[r2SCAN] Sc3O (P63/mcm): length of lattice vector a = 5.641 Å, cell length c = 5.319 Å, volumetric mass density = 3.418 g/cc, average nearest-neighbor distance = 2.224 Å
[r2SCAN] SnPb2SSe2 (P-3m1), biaxially strained by -2% in the (10-10) plane: wavenumber of the lowest-lying optical phonon at the Brillouin zone centre (negative if imaginary) = -34.53 cm-1
[PBEsol] Hf2CN4 (P-3m1), -1% uniaxial deformation along [0001]: calculated Eg = 2.53 eV
[PBEsol] Zn5CdSSe5 (Pm): polycrystalline shear wave velocity = 2.236 km s⁻¹, Debye temperature from elastic constants = 263.3 K
[MS-B86bl] Sn5Si2C (Cmm2): ΔEf = 0.42 eV atom⁻¹
[PET-OMAD-S (machine-learned potential)] GaCsTe2 (C2): mean atomic volume = 44.9 Å³/atom; vs measured: GaCsTe2 (C2/c): volume = 38.40 Å³/atom (diffraction)
[PET-OMAD-S (machine-learned potential)] Cu3Ag (Pmmm): bulk elastic modulus = 143 GPa
[PBEsol] hafnon (HfSiO4), -2% uniaxial deformation along [110] (remark: without LO-TO splitting): highest Γ-point phonon frequency = 1012 cm-1; vs measured: unstrained HfSiO4 (I41/amd): highest zone-centre phonon = 1022 cm⁻¹ (powder, Raman spectroscopy)
[PBEsol] Sr4ZnIn (P4/mmm), +2.4% uniaxial strain along [001], other dimensions held: DOS near EF (about ±0.2 eV) = 0.796 states/eV per atom, strain energy = 2.188 meV atom⁻¹, σ_uniaxial (tensile > 0) = 0.696 GPa
[PBEsol] Sr2CdSe2F2 (P-4m2), on the lattice of Ba2CdSe2F2: wavenumber of the lowest-lying optical phonon at the Brillouin zone centre (negative if imaginary) = 44.46 cm-1, average ε∞ = 5.060, isotropically averaged refractive index n(λ → ∞) = 2.249
[r2SCAN] CdSb2 (I4122) (remark: without LO-TO splitting): highest Γ-point phonon frequency = 177 cm-1
[PBEsol+D3] RbKCaSnO4 (P2/m): calculated minimum direct energy gap = 2.131 eV
[PBEsol] NbTaB4 (Pmma), SL with (m, n) = (2, 2): electron-phonon coupling constant λ = 0.757, electron mean free path at 300 K = 6.933 nm
[r2SCAN] TlCdRhI6 (P312) (remark: without LO-TO splitting): highest Γ-point phonon frequency = 194 cm-1
[PBEsol] HgCdMg2Se4 (Pm), biaxially strained by +1% in the (100) plane (remark: without LO-TO splitting): highest Γ-point phonon frequency = 288 cm-1
[r2SCAN] Ti2Ge (I4/mcm): volumetric mass density = 5.772 g/cc, average nearest-neighbor distance = 2.616 Å, length of lattice vector a = 6.178 Å, cell length c = 5.076 Å, mean Ti-site bond distance (CN = 15) = 3.023 Å